crystal & space group & expt. & theory & result \\
\hline
Y$_3$Nb$_2$Al$_9$ & Immm, No. 71 & - & DFT (r2SCAN) & plasma frequency 1.92 eV; rms Fermi velocity 2.44 ×10⁵ m/s; resistivity times mean free path 36.1 ×10⁻¹⁶ Ω m²; lowest plasma frequency 1.53 eV; highest plasma frequency 2.27 eV; resistivity times mean free path along best axis 27.2 ×10⁻¹⁶ Ω m² \\
Sc$_6$MnIn$_2$ & P$\bar{6}$2m, No. 189 & - & DFT (r2SCAN) & electrons per atom (filled shells, Sc 3d) 1.8; band centre from the Fermi level (filled shells, Sc 3d) -1.23 eV; electrons per atom (filled shells, Mn 3d) 5.6; band centre from the Fermi level (filled shells, Mn 3d) -3.08 eV; electrons per atom (filled shells, In 5s) 1.3; band centre from the Fermi level (filled shells, In 5s) -5.72 eV \\
RbPaV$_2$O$_8$ & P$\bar{3}$m1, No. 164 & - & DFT (r2SCAN) & mean Bader charge (Rb) 0.91 e; mean Bader charge (Pa) 3.08 e; mean Bader charge (V) 2.27 e; mean Bader charge (O) -1.07 e \\
MgAg2Zn9 & P6/mmm & - & DFT (r2SCAN) & interband ε2 (3 eV) 8.9; interband ε2 (5 eV) 1.9 \\
NiTi(PO$_4$)$_2$ & P2$_1$/m, No. 11 & - & r2SCAN+U & quadrupole coupling size (Ti) 32.2 MHz; highest NQR line (Ti) 6.35 MHz \\
BaLaCuS3 & Pnma & - & DFT (r2SCAN) & quadrupole coupling size (La) 33.2 MHz; highest NQR line (La) 6.82 MHz; field gradient Vzz (Cu) -3.79 ×10²¹ V/m²; field gradient's asymmetry (Cu) 0.15; quadrupole coupling size (Cu) 20.2 MHz; highest NQR line (Cu) 10.1 MHz \\
BaCa2SbAs & P4mm & - & r2SCAN+rVV10 & hole mass (in the ab plane) 1.5 m_e; hole mass (along c) 1.9 m_e \\
LaGaSi & P63/mmc & - & DFT (r2SCAN) & states at the Fermi level per eV per atom of its element (La 5d) 0.26; states at the Fermi level per eV per atom of its element (La 4f) 0.11; states at the Fermi level per eV per atom of its element (Ga 4s) 0.062; states at the Fermi level per eV per atom of its element (Ga 4p) 0.14; states at the Fermi level per eV per atom of its element (Si 3p) 0.11 \\
MgMo$_3$S$_4$ & P$\bar{1}$, No. 2 & - & DFT (r2SCAN) & field gradient Vzz (Mg) -1.93 ×10²¹ V/m²; field gradient's asymmetry (Mg) 0.67; quadrupole coupling size (Mg) 9.27 MHz; highest NQR line (Mg) 2.59 MHz \\
Pd$_2$MnAl & P4/mmm, No. 123 & - & DFT (r2SCAN) & quadrupole coupling size (Mn) 16.4 MHz; highest NQR line (Mn) 4.92 MHz; field gradient Vzz (Al) 0.74 ×10²¹ V/m²; field gradient's asymmetry (Al) 0.00; quadrupole coupling size (Al) 2.62 MHz; highest NQR line (Al) 0.786 MHz \\
C$_{10}$H$_5$ClO$_3$ & P$\bar{1}$, No. 2 & - & r2SCAN+rVV10 & elastic constant (C44) 5.4 GPa; elastic constant (C55) 9.0 GPa; elastic constant (C66) 4.4 GPa; elastic constant (C14) 0.2 GPa; elastic constant (C15) 0.6 GPa; elastic constant (C16) -3.2 GPa \\
GeSi & C2/m & - & DFT (r2SCAN) & bulk over shear modulus 1.44; longitudinal sound speed 6.31 km/s; transverse sound speed 3.79 km/s; mean sound speed 4.19 km/s; Debye temperature 445 K; minimum lattice thermal conductivity 0.99 W/(m K) \\
Sc$_2$Ti$_2$CSb$_2$ & I4/mmm, No. 139 & - & DFT (r2SCAN) & states at the Fermi level 0.55 per eV per atom \\
RbNiNp2S4 & Cmcm & - & DFT (r2SCAN) & volume 24.0 Å³ per atom \\
FeInCr$_2$O$_8$ & C2/m, No. 12 & - & r2SCAN+U & mean Bader charge (Fe) 1.91 e; mean Bader charge (In) 2.05 e; mean Bader charge (Cr) 2.13 e; mean Bader charge (O) -1.03 e \\
LiHgPdF6 & P42nm & - & DFT (r2SCAN) & magnetisation 0.098 T \\
WCr$_4$Ir & F$\bar{4}$3m, No. 216 & - & DFT (r2SCAN) & mean Bader basin volume (W) 15.6 Å³; mean Bader basin volume (Cr) 10.1 Å³; mean Bader basin volume (Ir) 18.9 Å³ \\
YTeS & Immm, No. 71 & - & r2SCAN+rVV10 & states at Fermi level with spin-orbit coupling 0.13 per eV per atom \\
Ba$_6$Ru$_3$O$_{12}$Cl$_2$ & P$\bar{3}$m1, No. 164 & volume = 18.99 Å³/atom (diffraction) & DFT (r2SCAN) & volume 19.3 Å³ per atom \\
BaCaMg & P4/nmm & - & DFT (r2SCAN) & resistivity times mean free path along worst axis 61.6 ×10⁻¹⁶ Ω m²; spin polarisation of current -1 % \\
Y$_4$ScP$_5$ & I4/m, No. 87 & - & DFT (r2SCAN) & elastic constant (C16) 16.8 GPa \\
Mo$_2$GaC MAX phase & - & - & DFT (r2SCAN) & width of hyperbolic range 0.00 eV; mean interband ε2 from 800 to 2500 nm 31 \\
Ba2(O2)F6 & P-1 & - & DFT (r2SCAN) & bulk over shear modulus 3.22; longitudinal sound speed 3.71 km/s; transverse sound speed 1.74 km/s; mean sound speed 1.95 km/s; Debye temperature 225 K; minimum lattice thermal conductivity 0.60 W/(m K) \\
PrNdNb$_2$O$_8$ & I$\bar{4}$, No. 82 & - & DFT (r2SCAN) & electron density of states mass 8.2 m_e; effective density of conduction states at 300 K 5.9e+20 per cm³; distance to the next conduction band 0.01 eV; hole mass 3.1 m_e; hole density of states mass 7.3 m_e; effective density of valence states at 300 K 4.9e+20 per cm³ \\